Computed values

Formula; Space group; System; Method; Remark; Result; observed
B-type Sc2O3; C2/m; -; revM11; -; "calculated largest spacing between adjacent energy levels near the Fermi level 11.01 eV; calculated energy gap between occupied and unoccupied states 11.01 eV"; Sc2O3 (Ia-3): band gap 6.3 eV
ordered In0.6Ga0.4P; I-4m2; -; HSE06; -; "calculated largest spacing between adjacent energy levels near the Fermi level 1.767 eV; calculated energy gap between occupied and unoccupied states 1.767 eV"; -
Pb2CdSeTe2; P-3m1; -; M05-2X; -; "calculated largest spacing between adjacent energy levels near the Fermi level 2.837 eV; calculated energy gap between occupied and unoccupied states 2.837 eV"; -
La2YAlO6; R-3; -; HSE06@PBE; -; "calculated largest spacing between adjacent energy levels near the Fermi level 7.187 eV; calculated energy gap between occupied and unoccupied states 7.187 eV"; -
stannite Ag2CdGeSe4; I-42m; -; HSE06; -; "calculated largest spacing between adjacent energy levels near the Fermi level 0.986 eV; calculated energy gap between occupied and unoccupied states 0.986 eV"; -
MgV2O2F6; C2; neutral O interstitial, 33-atom cell; r2SCAN; -; "calculated largest spacing between adjacent energy levels near the Fermi level 0.944 eV; calculated energy gap between occupied and unoccupied states 0.768 eV"; -
Mg3BN3; P63/mmc; Sr substituting for Mg (3-fold site), 1 in 24; r2SCAN; -; "calculated largest spacing between adjacent energy levels near the Fermi level 0.543 eV; calculated energy gap between occupied and unoccupied states 0.543 eV"; -
Rb4KF5; Immm; neutral F vacancy (site 2 of 3), 30-atom cell; sX-LDA; doubtful: a hybrid seldom loses a moment, so this one has probably kept a false state from its start; "calculated largest spacing between adjacent energy levels near the Fermi level 6.720 eV; calculated energy gap between occupied and unoccupied states 0.000 eV; total spin moment per cell 0.000 Bohr magnetons; maximum spin magnetic moment on a single atom 0.000 Bohr magnetons"; -
monoclinic MnGeO3; -; Ga substitutional on Ge, 1-in-8 replacement; r²SCAN+rVV10; not the ground state; "calculated largest spacing between adjacent energy levels near the Fermi level 0.564 eV; calculated energy gap between occupied and unoccupied states 0.074 eV"; -
4H-SiC; P6_3mc; Se substitutional on Si (site 2 of 2), 1-in-16 replacement; HSE06; -; "calculated largest spacing between adjacent energy levels near the Fermi level 1.160 eV; calculated energy gap between occupied and unoccupied states 0.000 eV"; undoped SiC (4H, P63mc): band gap 3.2 eV (300 K)
Ca2LaTaN4; Pmn2_1; P substitutional on N (site 3 of 3), 1-in-16 replacement; r2SCAN; -; "calculated largest spacing between adjacent energy levels near the Fermi level 2.419 eV; calculated energy gap between occupied and unoccupied states 2.419 eV"; -
SrBiO3; R3; neutral Sr vacancy (site 2 of 2), 30 atoms/cell; HSE06; doubtful: the moment doesn't fit the electron count, so bands are partly filled on this k-mesh; "calculated largest spacing between adjacent energy levels near the Fermi level 1.146 eV; calculated energy gap between occupied and unoccupied states 0.000 eV; total spin moment per cell 1 Bohr magnetons; maximum spin magnetic moment on a single atom 0.145 Bohr magnetons"; -